First-principles data

We ran TPSS on Co3Fe in P63/mmc and found that its net spin moment is 1.82 μB/atom. When MgC2 in P42/mnm (+3% biaxial strain in the (100) plane) is calculated with r2SCAN, the energy relative to the unstrained structure is 4.962 meV/atom and the average in-plane stress (tensile positive) is 2.094 GPa. When In₂BiSe in R-3m, #166 is calculated with PBEsol (remark: without LO-TO splitting), the highest phonon wavenumber at q = 0 (without LO–TO splitting) is 117 cm^-1. We ran PET-OMAD-S (machine-learned potential) on KLiTlP in R3m, #160 and found that its G_VRH is 11.81 GPa, its Hill-averaged Young's modulus is 30.24 GPa, its C11 is 48.27 GPa, its C12 is 21.09 GPa, its C13 is 11.56 GPa and its C33 is 30.37 GPa. When In₂CoAu₃Sn₃ in P3m1, #156 is calculated with r2SCAN (remark: not the ground state), the D_calc is 9.930 g cm⁻³, the mean nearest-neighbour distance is 2.761 Å, the lattice parameter a is 4.620 Å, the c-axis length is 11.18 Å and the mean bond length between the Co site and its 10 nearest neighbours is 3.004 Å. We ran HSE12 on alpha-nitrogen (N) (at 0.5 gigapascals) (remark: doubtful: the result may owe much to the strain of another method's geometry) and found that its calculated direct gap E_g,dir is 10.12 eV. When N2 (Pa-3) is measured, the optical gap is 8.5 eV (film, 6 K, VUV absorption). When TaNb₄TiC₃ in Cm, #8 is calculated with SevenNet-0 (machine-learned potential), the compression modulus is 203 GPa. When LaCoZn₃ in Pm-3m, #221 is calculated with PBEsol, the V/N is 18.8 Å³/atom. We ran HSE12s on Sr₂InBiO₂Te₃ in Cm, #8 and found that its calculated electronic band gap is 0.75 eV. When Co2Cu7 in P-31m is calculated with mBEEF, the net spin moment is 0.39 μB/atom. When FeCo3Pt in P21/m (at 8 GPa) is calculated with PBEsol, the V/N is 11.3 Å³/atom. We ran PBEsol on NaAg₂YCl₆ in R3, #146 and found that its D_calc is 3.679 g cm⁻³, its mean nearest-neighbour distance is 2.640 Å, its lattice parameter a is 6.752 Å, its c-axis length is 18.53 Å and its mean bond length between the Y site and its 6 nearest neighbours is 2.628 Å.